First-principles data

According to evGW0@PBEsol, ordered Mg<sub>0.5</sub>Hg<sub>0.5</sub>S (space group R-3m, no. 166) has a computed band gap E<sub>g</sub> of 3.0 eV.
At the HSE06 level, FrRbK<sub>2</sub>OCl<sub>2</sub> (space group I4mm, no. 107) (remark: doubtful) shows a hole effective mass (harmonic mean over directions) of 1.700 m_e.
According to HSE06, the magnesium mercury zinc selenide Mg<sub>2</sub>HgZn<sub>5</sub>Se<sub>8</sub> (space group P3m1, no. 156) (at the lattice parameters of Mg<sub>2</sub>HgZn<sub>5</sub>S<sub>8</sub>) has a computed lowest direct band-gap energy E<sub>dir</sub> of 1.917 eV.
At the HSE06 level, the titanium zinc arsenide Ti<sub>6</sub>Zn<sub>2</sub>As (space group P-62m, no. 189) shows a density of electronic states g(E) within roughly 0.2 eV on either side of the Fermi level of 0.544 states/eV per atom.
According to PBEsol, AgCd2AlS4 (space group I-42m) has a bulk elastic modulus of 67 GPa.
According to r2SCAN+D3(BJ)-ATM, HfTiSi<sub>2</sub>O<sub>8</sub> (space group C222, no. 21) (-2.25% uniaxial deformation along [010], cell otherwise fixed) has an energy relative to the unstrained structure of 5.613 meV per atom and a σ (uniaxial, tension positive) of -7.635 GPa.
At the r2SCAN level, the zirconium nickel phosphide ZrNi<sub>2</sub>P<sub>2</sub> (space group I4/mmm, no. 139) shows a V/N of 13 Å3/atom.
According to SOGGA, B2 PdCu has a density of electronic states g(E) within roughly 0.4 eV on either side of the Fermi level of 1.173 states/eV per atom.
At the LDA level, the beryllium zinc iodide BeZnI<sub>4</sub> (space group I222, no. 23) shows an effective mass of electrons of 0.91 m_e.
According to DD-r2SCANH, YGaO2S (space group P4mm) has a computed lowest direct band-gap energy E<sub>dir</sub> of 4.159 eV.
At the PBEsol level, the calcium zirconium selenide Ca<sub>6</sub>ZrSe<sub>8</sub> (space group Fm-3m, no. 225) (2 GPa) shows a V/N of 25 Å3/atom.
At the HSE06 level, alpha-vanadium pentoxide (space group Pmmn, no. 59) (+3% (100) biaxial strain) shows a computed lowest direct band-gap energy E<sub>dir</sub> of 3.838 eV. In the lab, unstrained V2O5 (Pmmn) shows a smallest direct gap of 2.3 eV (powder, diffuse reflectance).
At the DSH level, NaLuPoTe (space group R-3m, no. 166) shows a computed lowest direct band-gap energy E<sub>dir</sub> of 3.076 eV.
At the LDA level, Cs<sub>4</sub>H<sub>3</sub>Br (space group Pmmm, no. 47) (remark: doubtful) shows an effective mass of electrons of 0.58 m_e.
According to PBEsol, the tantalum vanadium boride TaVB<sub>4</sub> (space group Immm, no. 71) has a ΔE<sub>f</sub> of -0.7 eV atom⁻¹.
According to PBEsol, SrCaPBr (space group R3m, no. 160) has a static refractive index n(0) averaged over directions of 2.409.
At the LDA level, CaLaTi<sub>4</sub>Ir<sub>6</sub> intermetallic (space group I4/mmm, no. 139) (remark: doubtful: it includes the strain energy of another functional's geometry) shows a ΔE<sub>f</sub> of -0.7 eV atom⁻¹.
According to SCAN+rVV10, GaAl<sub>3</sub>SbAs<sub>3</sub> (space group R3m, no. 160) (-2.4% strain applied along the [1-100] axis) has an energy relative to the unstrained structure of 4.508 meV per atom and a σ (uniaxial, tension positive) of -2.741 GPa.
According to PBEsol, 4H-zinc sulfide (space group P6<sub>3</sub>mc, no. 186) (+2.4% strain applied along the [11-20] axis) (remark: without LO-TO splitting) has a highest optical phonon frequency at Γ of 335 1/cm. In the lab, unstrained ZnS (F-43m) shows a highest zone-centre phonon of 277 cm⁻¹ (Raman scattering at room temperature).
At the SevenNet-0 (machine-learned potential) level, LaPtSb (space group P63/mmc) shows a bulk elastic modulus of 84 GPa.
At the r2SCAN level, ordered IrIn<sub>0.5</sub>Ga<sub>0.5</sub> (space group P4/mmm, no. 123) shows an ab-plane ρ × λ of 14.62 10⁻¹⁶ Ω m² and a c-axis resistivity scaling figure of merit (ρ<sub>0λ</sub>) of 8.531 10⁻¹⁶ Ω m².
At the HSE12s+SOC level, the lanthanum zinc gallium germanide LaZn<sub>2</sub>GaGe (space group Imm2, no. 44) shows a computed band gap E<sub>g</sub> of 0.0 eV.
According to MACE-MPA-0 (machine-learned potential), Cu<sub>2</sub>CdSiSeSTe<sub>2</sub> (space group P1, no. 1) has a polycrystalline transverse sound velocity of 1.927 km s⁻¹ and a Θ<sub>D</sub> (elastic) of 219.8 K.
According to HSE06, TaRh2 (space group Cmmm) has a V/N of 15 Å3/atom.